Relaxed structures from a DFT study of interstitial W in MgAl2O4 (Fd-3m)

They can include metastable forms and reference structures, such as a clean host or a free molecule. Learned potentials proposed many of the starting structures, and made any amorphous part.

A periodic cell (Al24Mg12O48W, charge -3, atomic moments summing to 0.8 μB), relaxed in r2SCAN with forces of up to 0.27 eV/Å left:
85
Lattice="-8.0847 -4.0424 4.0424 -4.0424 4.0424 8.0847 -4.0424 8.0847 -4.0424" pbc="T T T"
Al -4.066 5.966 -2.034
O -6.025 6.084 -1.98
O -4.246 5.902 -0.201
O -6.037 7.892 -0.211
O -10.002 3.915 -0.058
Al -1.947 2.022 0.002
Al -8.106 3.991 0.026
Al -6.079 5.967 -0.02
O -6.21 4.053 0.137
O -7.976 5.893 0.101
O -3.721 2.408 0.312
Mg -3.265 4.408 0.774
Mg -6.992 9.048 1.031
Mg -7.115 1.109 1.089
Mg -11.098 5.005 1.096
O -3.903 0.105 1.909
O -10.21 1.858 1.871
O -6.216 5.899 1.92
Al -2.058 -0.063 1.987
O -2.069 1.847 1.975
O -8.021 4.086 1.951
Al -8.09 6.027 2.011
O -8.105 -0.191 2.054
Al -4.044 2.02 2.089
O -12.34 3.85 2.05
Al -6.111 3.992 2.101
O -9.952 6.219 2.056
O -8.143 7.957 2.126
O -5.939 2.121 2.204
O -4.272 3.883 2.311
Mg -5.023 -1.083 2.966
Mg -4.882 7.002 2.952
Mg -9.181 2.959 3.207
O -10.508 4.334 3.725
O -9.81 -0.155 3.814
Al -12.321 4.357 3.848
O -8.122 -1.985 3.938
O -8.234 6.142 3.902
O -9.976 8.002 3.882
Al -7.963 -0.086 3.966
O -7.853 1.753 3.972
O -4.148 2.055 4.002
O -6.03 3.849 4.018
Al -10.179 6.122 3.954
O -12.135 6.2 4.035
Al -8.062 8.033 4.024
O -6.049 0.048 4.105
Al -6.049 1.962 4.063
O -6.137 8.129 4.11
Al -4.12 3.951 4.162
O -7.985 9.935 4.154
Mg -6.978 5.162 5.002
Mg -11.213 9.043 4.958
W -10.79 2.775 5.377
O -12.444 4.331 5.661
O -7.826 0.008 5.846
Al -8.396 1.882 5.839
O -10.315 6.094 5.845
O -6.185 1.888 5.927
O -7.951 8.094 5.922
Al -6.012 0.015 6.009
Al -12.212 6.118 5.991
O -3.98 4.089 6.08
O -10.015 0.945 6.159
O -14.113 6.217 6.219
O -5.88 6.168 6.193
O -12.287 7.999 6.195
Al -9.707 4.424 6.442
O -7.954 4.606 6.466
Mg -9.245 -0.751 6.926
Mg -5.121 2.96 7.105
Mg -9.086 6.952 7.096
Al -10.336 1.877 7.781
O -8.293 2.146 7.879
O -12.268 6.142 7.936
Al -8.017 3.975 8.144
Al -14.16 6.027 8.081
O -6.17 4.149 8.228
O -9.674 4.668 8.185
O -10.326 0.005 8.345
O -12.209 1.745 8.32
O -10.243 1.889 9.981
Al -12.107 1.962 10.121
Al -14.068 3.995 10.061
Al -10.162 0.013 10.159

A periodic cell (Al24Mg12O48W, charge +1, atomic moments summing to 0.9 μB), relaxed in r2SCAN with forces of up to 0.47 eV/Å left:
85
Lattice="-8.0847 -4.0424 4.0424 -4.0424 4.0424 8.0847 -4.0424 8.0847 -4.0424" pbc="T T T"
Al -4.102 6.009 -1.984
Al -6.087 8.044 -2.019
O -5.992 6.179 -1.902
O -9.993 4.084 -0.194
O -4.152 6.202 -0.119
O -5.952 7.991 -0.142
Al -2.066 1.951 0.046
Al -7.983 4.108 -0.001
O -3.971 1.874 0.12
Al -6.003 6.099 0.051
O -6.066 4.261 0.165
O -7.873 5.958 0.167
Mg -11.139 5.088 1.031
Mg -7.053 9.108 0.972
Mg -6.301 0.266 1.717
O -4.104 0.083 1.908
O -2.175 1.846 1.934
O -7.931 4.211 1.921
Al -4.057 2.04 2.027
Al -6.041 4.075 2.034
O -6.114 6.011 1.96
Al -8.013 6.092 2.037
O -9.953 6.207 2.044
O -10.295 1.71 2.088
O -5.961 2.138 2.144
O -12.237 3.89 2.073
O -8.164 8.011 2.119
O -8.289 -0.189 2.194
O -4.139 3.926 2.153
Mg -9.061 2.982 2.936
Mg -4.992 7.155 3.057
Mg -4.958 -1.165 3.166
O -8.239 -1.946 3.941
O -4.159 2.133 3.938
O -5.955 3.931 3.948
Al -10.084 6.04 3.934
O -8.199 6.176 3.884
O -10.006 7.973 3.869
O -10.074 -0.205 4.008
O -6.201 0.094 4.006
Al -6.086 2.047 4.033
Al -12.102 4.047 3.969
Al -4.054 4.038 4.039
O -10.204 4.13 4.03
O -12.008 5.969 4.033
Al -8.167 -0.03 4.083
O -7.999 1.875 4.145
Al -8.13 8.04 4.061
O -8.059 9.99 4.144
O -6.235 8.002 4.324
Mg -11.17 1.016 5.034
Mg -7.123 5.05 5.004
Mg -11.084 9.117 4.988
O -12.009 4.187 5.843
O -10.146 5.922 5.761
O -7.971 0.083 5.926
O -6.185 1.88 5.907
Al -12.058 6.109 5.902
Al -6.052 0.002 6.034
Al -8.109 2.007 6.026
Al -10.108 4.047 5.97
O -3.906 4.141 5.972
O -8.152 8.134 5.985
O -10.022 2.129 6.118
O -8.199 3.906 6.13
O -14.021 6.27 6.075
O -12.239 8.064 6.118
O -6.028 6.069 6.239
Al -6.328 7.92 6.203
Mg -9.138 -0.999 7.03
Mg -5.143 3.048 7.026
Mg -9.292 6.959 7.145
O -11.512 6.385 7.687
O -8.214 2.115 7.925
O -10.01 3.914 7.918
Al -14.458 6.35 7.852
Al -10.141 2.031 7.992
Al -8.108 4.019 8.024
O -10.214 0.156 8.166
O -12.044 1.885 8.211
O -6.23 4.099 8.224
W -12.546 5.324 8.79
Al -10.056 0.114 10.019
O -10.244 2.062 9.962
Al -12.215 1.96 10.113

A periodic cell (Al24Mg12O48W, charge -3, atomic moments summing to 0.8 μB), relaxed in r2SCAN with forces of up to 0.23 eV/Å left:
85
Lattice="-8.0847 -4.0424 4.0424 -4.0424 4.0424 8.0847 -4.0424 8.0847 -4.0424" pbc="T T T"
Al -6.077 8.054 -2.022
O -5.909 6.175 -1.927
Al -3.862 6.272 -1.903
O -3.85 4.403 -1.827
O -9.975 3.975 -0.075
Al -8.045 3.975 -0.07
O -4.041 6.363 -0.134
O -6.014 7.972 -0.128
Al -2.088 1.994 0.018
O -6.167 4.014 -0.026
O -7.872 5.885 0.049
Al -5.969 6.021 -0.044
O -3.991 1.888 0.127
Mg -7.185 1.022 1.049
Mg -11.151 5.052 0.972
Mg -7.241 8.939 1.223
O -5.546 5.601 1.659
O -7.873 4.015 1.77
O -9.858 6.193 1.846
O -3.981 0.028 1.933
O -2.138 1.844 1.915
Al -5.926 3.895 1.889
Al -8.089 5.808 1.935
O -10.078 2.027 1.999
Al -4.029 1.908 2.074
O -5.938 2.028 2.128
O -3.977 3.722 2.138
O -8.22 -0.128 2.214
Al -10.103 0.095 2.152
O -12.253 4.096 2.196
O -7.13 7.275 2.222
Al -10.242 7.955 2.181
O -8.875 9.078 2.361
Mg -5.148 6.975 2.913
Mg -9.067 3.293 3.144
Mg -5.117 -1.024 3.154
O -5.835 3.89 3.757
O -7.861 5.464 3.793
Al -7.522 7.179 3.943
O -8.256 -1.91 3.954
O -10.029 -0.123 4.016
O -4.149 2.031 3.97
Al -4.031 3.968 4.02
Al -8.141 0.036 4.082
O -8.119 1.918 4.105
Al -6.093 2.044 4.066
Al -12.196 4.172 4.072
O -6.244 0.175 4.237
O -10.312 4.345 4.213
O -12.164 6.03 4.248
O -5.999 8.142 4.347
Al -10.209 6.392 4.406
W -9.159 8.682 4.4
O -7.879 10.38 4.369
Mg -11.299 1.024 5.051
Mg -11.425 9.128 5.103
Mg -6.897 4.587 5.237
O -6.529 2.62 5.753
O -8.05 0.174 5.968
Al -8.236 2.117 6.045
O -12.167 4.15 5.964
O -4.007 4.151 5.969
Al -10.283 4.06 6.121
Al -12.298 6.027 6.128
O -10.142 2.141 6.178
O -10.451 5.866 6.199
O -6.04 6.152 6.196
O -12.401 7.933 6.197
O -8.459 4.041 6.254
O -14.172 6.149 6.265
Mg -9.088 7.046 6.878
Mg -5.12 2.903 7.022
Mg -9.183 -0.991 7.082
O -8.371 2.181 7.969
O -12.332 6.144 7.997
Al -10.227 2.042 8.12
O -10.156 3.903 8.062
Al -8.206 4.055 8.106
O -10.256 0.118 8.25
O -12.088 1.885 8.215
O -6.241 4.131 8.187
Al -14.177 6.084 8.174
O -10.284 1.911 10.061
Al -12.208 2.017 10.121
Al -10.214 -0.02 10.177

A periodic cell (Al24Mg12O48W, charge -4, atomic moments summing to 1.4 μB), relaxed in r2SCAN with forces of up to 0.54 eV/Å left:
85
Lattice="-8.0847 -4.0424 4.0424 -4.0424 4.0424 8.0847 -4.0424 8.0847 -4.0424" pbc="T T T"
Al -6.092 8.066 -2.001
O -5.924 6.217 -1.912
Al -3.867 6.287 -1.913
O -3.832 4.438 -1.827
O -4.069 6.355 -0.151
O -9.944 3.982 -0.103
Al -8.002 3.979 -0.12
O -6.125 4.038 -0.06
O -6.031 7.986 -0.101
O -7.869 5.883 0.021
Al -5.96 6.024 -0.04
O -3.989 1.898 0.139
Al -2.081 2.016 0.051
Mg -11.184 4.999 0.931
Mg -7.197 1.036 1.047
Mg -7.238 8.916 1.262
O -7.834 4.008 1.704
O -5.485 5.615 1.653
O -9.933 6.204 1.728
O -2.146 1.858 1.939
Al -5.919 3.92 1.871
Al -8.206 5.779 1.871
O -3.992 0.054 1.951
O -10.069 2.084 2.009
Al -10.093 0.117 2.133
Al -4.039 1.925 2.09
O -5.941 2.05 2.123
O -8.209 -0.117 2.228
O -3.978 3.73 2.157
O -12.273 4.101 2.202
O -7.194 7.177 2.236
Al -10.242 7.946 2.182
O -8.877 9.086 2.326
Mg -5.183 6.964 2.983
Mg -5.13 -1.017 3.166
Mg -9.038 3.355 3.154
O -5.873 3.928 3.745
O -8.314 5.286 3.685
O -8.245 -1.881 3.993
O -10.034 -0.091 4.031
O -4.164 2.054 3.988
Al -4.046 3.987 4.035
Al -7.476 6.926 3.986
Al -8.145 0.058 4.092
O -8.121 1.94 4.115
Al -6.108 2.074 4.069
Al -12.225 4.151 4.097
O -6.251 0.216 4.221
O -12.147 6.005 4.234
O -10.399 4.209 4.262
O -5.969 8.272 4.333
Al -10.051 6.23 4.367
W -9.007 8.6 4.358
O -7.856 10.407 4.358
Mg -11.328 1.051 5.069
Mg -11.307 9.118 5.07
Mg -6.949 4.663 5.196
O -6.532 2.657 5.756
O -8.043 0.2 5.989
O -12.2 4.147 6.004
O -3.995 4.151 5.989
Al -8.234 2.136 6.053
Al -10.312 4.029 6.144
Al -12.264 6.033 6.096
O -10.14 2.127 6.214
O -10.422 5.838 6.18
O -14.148 6.162 6.243
O -12.362 7.951 6.15
O -8.47 4.042 6.267
O -5.992 6.144 6.289
Mg -9.059 7.044 6.837
Mg -5.133 2.898 7.037
Mg -9.165 -0.992 7.097
O -8.346 2.182 7.991
O -12.283 6.177 7.961
Al -10.207 2.034 8.145
O -10.151 3.898 8.087
Al -8.203 4.065 8.119
O -12.064 1.887 8.244
O -6.242 4.136 8.216
Al -14.138 6.097 8.17
O -10.255 0.116 8.254
O -10.28 1.91 10.078
Al -12.203 2.019 10.15
Al -10.19 -0.023 10.16

A periodic cell (Al52Mg26O104W, charge +4, atomic moments summing to 1.9 μB), relaxed in r2SCAN:
183
Lattice="12.1271 4.0424 0 4.0424 0 12.1271 0 -12.1271 4.0424" pbc="T T T"
Mg 9.114 1.033 1.003
O 1.902 -2.131 1.918
O 9.973 -2.129 1.885
Al 8.076 -1.911 1.916
O 4.171 0.125 1.918
O 12.218 0.112 1.917
Al 1.999 -4.044 2.022
Al 6.065 0.042 2.002
Al 12.128 2.024 2.018
O 3.923 -4.155 2.144
O 6.182 -1.887 2.136
O 7.989 -0.083 2.14
O 10.208 2.165 2.128
Mg 3.039 -1.018 3.005
Mg 11.096 -1.011 3.041
O 6.196 -8.176 3.932
O 3.919 -5.952 3.945
O 11.987 -5.922 3.92
O 2.108 -4.162 3.94
O 10.055 -4.124 3.937
O 7.992 -1.992 3.873
O 6.21 -0.092 3.933
O 12.009 2.145 3.925
Al 2.014 -6.059 4.042
Al 10.163 -6.112 4.039
Al 3.989 -4.069 4.024
Al 12.194 -4.025 4.025
W 7.98 -3.934 4.039
Al 5.965 -1.904 4.034
Al 10.106 2.043 4.046
Al 8.073 -8.141 4.06
O 8.174 -6.007 4.142
O 4.161 -2.171 4.125
Al 8.11 0.071 4.053
O 9.986 0.128 4.142
O 8.198 1.947 4.147
O 4.166 -10.207 4.15
O 1.899 -7.991 4.183
O 9.97 -7.934 4.163
O 6.045 -3.961 4.19
O 12.221 -2.149 4.154
O 1.95 0.083 4.158
Mg 1.035 -11.117 5.038
Mg 5.065 -7.052 5.047
Mg 13.13 1.026 5.038
Mg 5.068 1.036 5.053
O 5.974 -10.196 5.944
O 8.2 -7.932 5.938
O 9.979 -6.045 5.943
O 4.148 -3.956 5.928
O 12.051 -3.939 5.938
Mg 9.929 -3.663 5.904
O 5.961 -2.147 5.925
O 8.187 0.122 5.936
O 9.987 1.925 5.944
O 1.877 -6.203 5.965
Al 2.076 -0.042 6.036
Al 4.051 -10.09 6.058
Al 2.047 -8.089 6.083
Al 10.128 -8.089 6.087
O 7.979 -4.145 6.111
Al 4.042 -2.034 6.062
O 2.165 -1.947 6.148
Al 12.142 -1.945 6.078
O 3.989 -0.143 6.14
Al 10.097 0.024 6.061
O 2.116 -9.984 6.179
O 3.939 -8.18 6.172
O 12.012 -8.152 6.174
Al 8.052 -6.111 6.156
O 6.183 -5.931 6.2
Al 5.971 -4.036 6.161
O 10.232 -1.845 6.204
O 12.024 -0.072 6.179
Mg 7.067 -9.078 7.081
Mg 3.007 -5.062 7.073
Mg 7.098 -1.021 7.063
Mg 11.261 -5.233 7.212
O 14.366 3.849 7.907
O 3.947 -9.985 7.969
O 2.114 -8.206 7.971
O 10.225 -8.148 7.972
O 7.988 -5.921 7.993
O 6.193 -4.133 7.995
O 9.999 -3.941 8.043
O 3.98 -1.953 7.956
O 12.026 -1.887 7.985
O 10.222 -0.065 7.993
Al 2.072 -10.13 8.109
Al 4.048 -8.071 8.082
Al 12.164 -8.118 8.11
Al 6.045 -6.068 8.121
Al 10.121 -1.939 8.115
Al 4.106 -0.038 8.059
Al 12.134 0.031 8.088
Al 14.188 1.984 8.064
O 5.961 -7.955 8.194
O 4.15 -6.156 8.19
Al 8.065 -4.024 8.166
O 8.209 -2.142 8.209
O 5.976 0.104 8.203
O 14.043 0.114 8.198
O 12.263 1.949 8.204
O 12.324 -6.25 8.28
Mg 9.09 -7.081 9.13
Mg 5.056 -3.027 9.139
Mg 13.149 -3.018 9.088
Mg 9.091 1.043 9.106
O 4.15 -7.959 9.983
O 12.275 -8.005 10.045
O 5.948 -6.158 9.999
O 14.075 -6.207 10.045
O 8.239 -3.953 10.006
O 10.028 -2.167 9.978
O 4.14 0.113 10
O 12.243 0.13 9.993
O 14.042 1.942 9.991
Al 8.077 -10.088 10.114
Al 6.055 -8.079 10.113
Al 4.038 -6.052 10.106
Al 12.176 -6.117 10.147
Al 10.127 -4.054 10.109
Al 8.099 -2.012 10.131
Al 6.085 -0.006 10.113
Al 14.152 0.012 10.106
Al 12.145 2.016 10.087
O 6.169 -9.986 10.22
O 7.959 -8.184 10.223
O 10.261 -5.965 10.22
O 12.037 -4.195 10.197
O 3.925 -4.148 10.229
O 6.197 -1.915 10.23
O 14.252 -1.904 10.214
O 8.002 -0.11 10.224
O 10.252 2.171 10.206
Mg 3.065 -9.084 11.103
Mg 11.102 -9.11 11.123
Mg 7.054 -5.04 11.125
Mg 11.108 -0.989 11.085
Mg 15.168 3.025 11.132
O 7.967 -9.989 12.02
O 6.151 -8.2 12.021
O 3.919 -5.957 12.021
O 10.238 -4.161 12.01
Al 12.121 -4.014 12.049
O 8.001 -1.915 12.03
O 6.189 -0.109 12.017
O 14.245 -0.105 12.015
O 12.042 2.154 11.989
Al 6.071 -10.107 12.125
Al 8.053 -8.087 12.125
Al 10.03 -6.078 12.098
Al 4.038 -4.036 12.136
Al 6.073 -2.023 12.139
Al 14.161 -1.994 12.094
Al 8.098 0 12.131
O 4.139 -10.227 12.248
O 9.975 -7.977 12.225
O 8.162 -6.172 12.226
O 12.033 -5.952 12.168
O 5.945 -3.929 12.247
O 14.013 -3.935 12.219
O 4.151 -2.122 12.248
O 12.219 -2.139 12.211
O 10.02 0.127 12.232
Mg 13.328 -7.216 12.994
Mg 5.06 -7.06 13.129
Mg 9.108 -3.055 13.157
O 5.948 -10.216 14.049
O 8.165 -7.98 14.04
O 9.938 -6.189 14.01
Al 4.073 -10.126 14.126
Al 10.037 -8.097 14.133
Al 14.208 -3.999 14.057
O 12.232 -3.929 14.092
Al 8.067 -6.059 14.152
O 3.904 -8.194 14.273
O 12.031 -8.003 14.274
O 6.161 -5.961 14.272
Mg 11.757 -5.884 14.304
O 14.14 -5.929 14.263
Mg 7.072 -9.101 15.169
Al 10.104 -10.097 16.163

A periodic cell (Al52Mg26O104W, charge +2, atomic moments summing to 1.8 μB), relaxed in r2SCAN:
183
Lattice="12.1271 4.0424 0 4.0424 0 12.1271 0 -12.1271 4.0424" pbc="T T T"
Mg 9.079 1.024 1.036
O 1.904 -2.13 1.889
O 9.988 -2.131 1.931
O 4.142 0.073 1.908
O 12.232 0.115 1.9
Al 2.008 -4.032 1.987
Al 8.083 -2.035 2.029
Al 6.057 -0.047 1.99
Al 12.124 2.027 2.007
O 3.923 -4.126 2.09
O 7.962 -0.124 2.146
O 10.22 2.138 2.128
O 6.15 -1.908 2.165
Mg 7.046 -5.066 3.036
Mg 3.005 -1.041 3.026
Mg 11.144 -1.02 3.021
O 3.895 -5.907 3.848
O 6.223 -8.263 3.926
O 12.038 -5.94 3.927
O 2.117 -4.13 3.902
O 10.243 -4.136 3.934
O 6.173 0.022 3.936
O 12.024 2.136 3.923
Al 8.148 -8.074 3.979
Al 2.003 -6.046 3.971
Al 10.133 -6.049 4.031
Al 4.023 -4.01 3.968
Al 12.141 -4.04 4.031
O 7.944 -1.902 3.958
Al 10.129 2.02 4.035
O 4.138 -10.245 4.141
O 10.022 -7.958 4.145
O 8.23 -6.13 4.128
Al 6.051 -2.02 4.055
Al 8.154 -0.035 4.059
O 1.923 -7.971 4.156
O 5.941 -3.92 4.163
O 4.138 -2.13 4.184
O 12.271 -2.122 4.174
O 1.93 0.101 4.166
O 10.039 0.081 4.162
O 8.275 1.86 4.191
Mg 0.998 -11.133 5.038
Mg 9.121 -3.015 5.042
Mg 13.117 1.007 5.038
Mg 4.911 0.89 5.176
Mg 4.334 -6.332 5.602
O 5.893 -10.24 5.923
O 8.206 -7.885 5.892
O 2.072 -6.184 5.944
O 10.038 -6.15 5.95
O 4.151 -4.068 5.947
Al 3.974 -10.188 6.026
W 6.115 -8.083 6.017
Al 8.175 -5.995 6.047
O 12.27 -3.911 5.965
O 5.917 -2.124 5.965
O 8.221 0.084 5.968
O 10.036 1.896 5.97
Al 1.997 -8.115 6.056
Al 10.104 -8.086 6.068
Al 6.099 -3.997 6.067
Al 4 -2.062 6.097
Al 12.141 -2.015 6.073
Al 10.136 -0.013 6.07
Al 8.153 2.001 6.083
Al 14.112 4.015 6.088
O 2.127 -10.016 6.189
O 3.94 -8.231 6.208
O 12.021 -8.191 6.174
O 6.212 -5.926 6.225
O 7.986 -4.118 6.169
O 2.108 -1.958 6.199
O 10.243 -1.919 6.175
O 3.867 -0.185 6.234
O 12.054 -0.127 6.19
Mg 11.143 -5.043 7.086
Mg 7.085 -1.021 7.083
Mg 2.91 -4.937 7.212
Mg 6.519 -9.844 7.797
O 4.014 -10.008 7.982
O 2.127 -8.219 7.983
O 10.224 -8.195 7.971
O 7.99 -5.921 7.979
O 6.18 -4.116 7.978
O 3.906 -1.955 7.994
O 12.049 -1.912 7.972
O 10.224 -0.122 7.975
Al 2.009 -10.134 8.108
Al 12.124 -8.088 8.079
O 4.147 -6.162 8.113
Al 6.103 -5.983 8.149
Al 8.112 -4.019 8.095
Al 10.122 -2.026 8.086
Al 4.021 -0.022 8.114
Al 12.102 0.012 8.112
Al 14.113 2.036 8.123
Al 3.974 -8.084 8.153
O 5.92 -7.942 8.189
O 12.251 -6.178 8.199
O 10.012 -3.929 8.192
O 8.21 -2.13 8.19
O 5.942 0.11 8.165
O 12.214 1.92 8.213
O 13.977 0.157 8.271
Mg 9.093 -7.088 9.077
Mg 5.051 -3.022 9.125
Mg 13.123 -3.042 9.115
Mg 9.088 1.003 9.069
O 4.142 -7.952 10.002
O 12.238 -7.978 9.995
O 5.937 -6.156 9.998
O 14.058 -6.185 10.001
O 8.198 -3.928 9.991
O 10.003 -2.139 9.991
O 4.157 0.113 9.99
O 12.209 0.117 10.017
O 14.02 1.928 10.024
O 6.179 -9.992 10.058
Al 6.07 -8.058 10.132
Al 12.12 -6.067 10.112
Al 4.016 -6.039 10.127
Al 10.111 -4.05 10.106
Al 8.091 -2.019 10.097
Al 6.068 0.004 10.097
Al 12.117 2.026 10.106
O 7.968 -8.202 10.205
O 10.213 -5.961 10.206
O 3.912 -4.154 10.209
O 12.021 -4.163 10.222
O 6.178 -1.9 10.204
O 14.248 -1.908 10.213
O 7.977 -0.109 10.199
Al 14.113 0.022 10.154
O 10.2 2.127 10.188
Mg 3.013 -9.087 11.139
Mg 11.123 -9.084 11.128
Mg 7.084 -5.033 11.123
Mg 11.118 -1.031 11.113
Mg 15.166 3.037 11.117
O 7.95 -10.011 11.986
O 6.158 -8.221 11.987
O 14.237 -8.206 12.04
O 3.92 -5.952 12.015
O 12.016 -5.957 12.015
O 10.215 -4.158 12.014
O 7.975 -1.912 12.001
O 6.171 -0.11 12.006
O 14.243 -0.112 12.035
Al 10.111 1.966 12.048
O 12.025 2.113 12.002
Al 6.057 -10.12 12.121
Al 8.09 -8.085 12.118
Al 10.103 -6.071 12.115
Al 4.029 -4.035 12.131
Al 12.12 -4.05 12.137
Al 6.056 -2.02 12.111
Al 14.134 -2.018 12.144
Al 8.07 -0.022 12.102
O 4.161 -10.223 12.207
O 9.985 -7.979 12.231
O 8.183 -6.18 12.219
O 5.939 -3.926 12.212
O 14.031 -3.924 12.247
O 4.148 -2.13 12.224
O 9.991 0.086 12.233
O 12.223 -2.136 12.253
Mg 5.048 -7.08 13.112
Mg 13.135 -7.056 13.145
Mg 9.101 -3.024 13.114
O 5.962 -10.213 14.021
O 8.182 -7.977 14.016
O 9.985 -6.175 14.023
Al 4.056 -10.096 14.141
Al 8.082 -6.061 14.117
O 12.226 -3.934 14.054
O 12.012 -8.186 14.243
Al 10.09 -8.074 14.151
O 6.155 -5.945 14.215
O 14.279 -5.944 14.249
Al 14.148 -4.039 14.152
O 3.944 -8.185 14.251
Mg 7.088 -9.087 15.156

A periodic cell (Al52Mg26O104W), relaxed in r2SCAN with forces of up to 0.17 eV/Å left:
183
Lattice="12.1271 4.0424 0 4.0424 0 12.1271 0 -12.1271 4.0424" pbc="T T T"
Mg 9.087 1.019 1.005
O 1.923 -2.154 1.893
O 9.991 -2.165 1.939
O 4.141 0.138 1.923
O 12.256 0.086 1.909
Al 2.03 -4.057 1.998
Al 8.084 -2.017 2.013
Al 6.063 0.024 2.026
Al 12.125 2.021 2.01
O 3.93 -4.174 2.084
O 6.176 -1.894 2.099
O 7.974 -0.099 2.125
O 10.22 2.116 2.122
Mg 7.105 -5.081 3.027
Mg 3.019 -0.998 3.017
Mg 11.101 -1.015 3.031
O 6.191 -8.183 3.923
O 3.936 -5.961 3.906
O 12.027 -5.915 3.949
O 10.21 -4.152 3.949
O 2.142 -4.148 3.896
O 7.99 -1.904 3.887
O 6.174 -0.1 3.913
O 12.014 2.133 3.908
Al 8.115 -8.104 4.031
Al 10.131 -6.081 4.039
Al 2.026 -6.038 4.046
Al 4.063 -4.045 3.991
Al 6.082 -2.033 3.98
Al 8.074 -0.004 4.045
Al 10.101 2.017 4.026
Al 6.053 -10.09 4.057
O 10.033 -8.004 4.122
O 8.223 -6.201 4.133
O 5.964 -3.956 4.065
Al 12.122 -4.016 4.056
O 4.16 -2.127 4.095
O 8.191 1.913 4.149
O 4.154 -10.191 4.167
O 1.913 -7.929 4.158
O 12.239 -2.101 4.159
O 9.992 0.11 4.157
Mg 5.059 -7.064 5.03
Mg 9.079 -3.01 5.032
Mg 5.077 1.047 5.028
Mg 13.115 0.983 4.998
Mg 1.006 -11.089 5.052
O 4.188 -3.953 5.844
O 6.043 -2.171 5.797
O 8.216 -7.989 5.936
O 10.013 -6.191 5.939
O 9.983 1.903 5.938
O 5.946 -10.193 5.968
Al 10.122 -8.102 6.029
O 1.926 -6.117 5.965
Al 8.104 -6.082 6.036
Al 6.08 -4.046 5.999
O 12.242 -3.897 5.956
Al 4.081 -2.029 5.999
O 2.057 -1.765 5.972
O 8.158 0.097 5.963
Al 4.041 -10.079 6.065
O 2.129 -9.942 6.146
Al 2.036 -8.025 6.057
O 6.193 -5.966 6.135
O 7.998 -4.176 6.132
Al 12.13 -2 6.072
O 3.929 -0.061 6.129
Al 10.076 -0.008 6.071
Al 8.075 2.012 6.058
O 3.946 -8.167 6.166
O 12.026 -8.198 6.155
O 10.203 -1.907 6.159
O 12.025 -0.097 6.204
Mg 11.092 -5.021 7.042
Mg 7.087 -9.084 7.067
Mg 3.08 -4.943 7.124
Mg 6.927 -1.051 7.113
O 4.746 -1.699 7.766
Al 13.85 2.337 7.767
O 7.989 -5.973 7.941
O 6.21 -4.187 7.927
Al 1.996 -10.038 8.026
O 3.931 -9.959 7.967
O 2.133 -8.151 7.956
O 10.215 -8.204 7.95
Al 12.114 -8.064 8.05
Al 6.068 -6.071 8.029
Al 8.086 -4.055 8.027
O 11.947 -1.951 7.977
O 10.188 -0.117 7.972
O 1.899 -11.935 8.109
Al 4.048 -8.065 8.071
Al 10.061 -2.023 8.068
Al 12.096 -0.059 8.125
Al 4.088 0.068 8.093
O 5.978 -7.952 8.203
O 4.158 -6.191 8.2
O 12.205 -6.138 8.159
O 9.953 -3.947 8.203
O 8.168 -2.134 8.188
O 6.05 0.271 8.233
O 12.174 1.903 8.191
O 13.943 -0.167 8.412
W 3.573 -2.695 8.759
Mg 9.107 -7.076 9.058
Mg 13.114 -3.027 9.077
Mg 9.091 1.023 9.091
Mg 5.755 -3.693 9.746
O 12.218 -7.934 9.948
O 14.02 -6.087 9.918
Al 2.056 -11.995 9.972
O 4.184 -7.969 10.002
O 5.951 -6.05 9.988
O 8.05 -3.94 9.992
O 9.943 -2.166 10.003
O 12.072 0.052 10.042
O 4.195 0.221 10.018
Al 6.088 -8.064 10.098
Al 3.994 -6.109 10.116
Al 12.106 -6.035 10.07
Al 10.073 -4.052 10.104
Al 8.08 -1.975 10.113
Al 6.082 0.064 10.11
O 6.185 -9.956 10.209
O 7.991 -8.162 10.209
O 10.183 -5.946 10.212
O 11.983 -4.14 10.206
O 7.992 -0.079 10.241
Al 12.11 1.969 10.161
O 10.213 2.133 10.224
O 3.86 -4.227 10.283
O 14.217 -2.025 10.312
O 6.206 -1.873 10.252
Al 13.922 -0.169 10.261
O 13.952 1.68 10.262
Mg 15.211 2.977 11.003
Mg 3.026 -9.087 11.102
Mg 11.073 -9.071 11.058
Mg 7.178 -5.181 11.24
Mg 11.02 -1.073 11.181
O 14.184 -7.997 11.865
O 8.01 -9.955 12.004
O 6.208 -8.14 12.002
O 3.936 -5.989 12.04
O 12.009 -5.941 11.995
O 10.184 -4.159 12.008
O 7.985 -1.889 12.038
O 6.179 -0.079 12.033
Al 6.092 -10.037 12.143
Al 8.128 -8.099 12.133
Al 10.138 -6.076 12.138
Al 12.114 -4.046 12.125
O 5.944 -3.938 12.118
Al 6.059 -1.977 12.137
O 14.214 -0.221 12.116
Al 8.083 0.024 12.149
O 11.979 2.127 12.052
O 4.172 -10.155 12.234
O 10.033 -7.982 12.239
Al 3.986 -4.065 12.168
O 12.222 -2.158 12.249
Al 14.156 -2.102 12.191
O 8.265 -6.226 12.287
O 14.029 -3.978 12.264
O 4.148 -2.15 12.259
O 9.978 0.128 12.261
Mg 9.095 -3.025 13.144
Mg 5.058 -7.091 13.156
Mg 13.122 -7.02 13.154
O 8.225 -7.988 14.047
O 10.037 -6.196 14.042
O 12.227 -3.946 14.033
O 5.975 -10.121 14.062
Al 4.069 -10.053 14.163
O 12.06 -8.234 14.246
Al 10.134 -8.101 14.151
Al 8.113 -6.092 14.167
O 6.188 -5.954 14.232
Al 14.134 -4.059 14.177
O 3.922 -8.167 14.278
O 14.27 -5.947 14.271
Mg 7.092 -9.053 15.194
